First-principles data

compound  space group  case  theory  average volume per atom [Å3/atom]  observed
In$_{2}$Al$_{4}$P$_{3}$Sb$_{3}$  P3m1  -2% biaxial strain parallel to (0001)  DFT (r2SCAN)  25.7  -
Ti$_{6}$CoPt  I4/mmm  -1% biaxial strain parallel to (001)  DFT (r2SCAN)  15.5  -
NbVO$_{4}$  Pmn2$_{1}$  -  DFT (r2SCAN)  12.2  -
Ta2TiGe3C6  P3m1  -  DFT (r2SCAN)  12.9  -
H$_{4}$MnSb$_{3}$NS$_{6}$  R3  -  DFT (PBEsol)  18.1  -
BaBe₂ZnB₂O₆F₂  P-3  at 2 GPa  hybrid DFT (HSE06)  9.9  -
Hf$_{3}$Co$_{3}$GeSi$_{2}$  P$\bar{6}$  -  PET-OMat-S (machine-learned potential)  14.7  -
Li2TlAsS4  I-42m  +1.5% biaxial strain in the (100) plane  DFT (PBEsol)  22.0  -
GeSiC  Ima2  -  SOGGA  13.2  -
ZrSn$_{3}$S$_{7}$Te  P3m1  -1.6% [1$\bar{1}$00] uniaxial strain  r²SCAN+rVV10  24.0  -
Ag$_{3}$Au$_{3}$O$_{4}$  R$\bar{3}$m  +3.6% [0001] uniaxial strain  DFT (PBEsol)  16.3  -
La2PtAs2  P63/mmc  -  DFT (PBEsol)  24.6  -
Mg4MnSe4Te  I-4  -  r²SCAN+rVV10  27.1  -
hexagonal WC  P-6m2  -  SCAN  10.3  volume = 10.38 Å³/atom (diffraction)
Ti3Si3CN5  P3m1  -  DFT (PBEsol)  10.0  -
C$_{14}$H$_{10}$Br$_{2}$  P2$_{1}$/c  -  r²SCAN+D3(BJ)  11.1  volume = 11.83 Å³/atom (293 K, diffraction)
Ti$_{7}$Te  Fm$\bar{3}$m  -  SevenNet-0 (machine-learned potential)  17.9  -
BaHfTa2O8  P-3m1  -  vdW-DF-C09  17.9  -
C$_{12}$H$_{4}$I$_{4}$Se$_{2}$S$_{4}$  P$\bar{1}$  under 8 GPa  rVV10  14.3  -
vacancy-ordered double perovskite rubidium hexabromotellurate  Fm$\bar{3}$m  -  DFT (LDA)  31.5  -
Nb$_{6}$MnMg  Pm$\bar{3}$  -  MACE-MPA-0 (machine-learned potential)  17.8  -
Sc$_{3}$Zr$_{3}$VBi$_{2}$  P$\bar{6}$2m  -  DFT (r2SCAN)  22.8  -
CaAg$_{6}$Ge$_{2}$  P4/mmm  -  WC  18.9  -
Mn6Si3Ge  R3m  at 6 GPa  MACE-MPA-0 (machine-learned potential)  12.4  -
polar orthorhombic zirconium dioxide  -  +1.5% biaxial strain parallel to (010)  hybrid DFT (HSE06)  11.5  unstrained ZrO2 (Pca21): volume = 11.28 Å³/atom (diffraction)
Mg$_{3}$Ag$_{2}$P$_{2}$S  P4/mmm  -  SevenNet-l3i5 (machine-learned potential)  17.9  -
SrAg$_{6}$F$_{8}$  R$\bar{3}$  -  PET-MAD-S 1.6 (machine-learned potential)  15.6  -
TiRhCo2  P4/mmm  -  SevenNet-l3i5 (machine-learned potential)  12.9  -
Sc2V2SiGe  I4mm  -  GAM  16.3  -
Zr$_{2}$Ag$_{5}$  I4/mmm  -  DFT (PBEsol)  18.2  -
Ca$_{2}$Cu$_{2}$AsSb  Pmma  -  DFT (PBEsol)  20.9  -
Ti$_{6}$TeS  Amm2  Amm2 ordered phase, 0% dissimilar pairs  r²SCAN+rVV10  16.6  -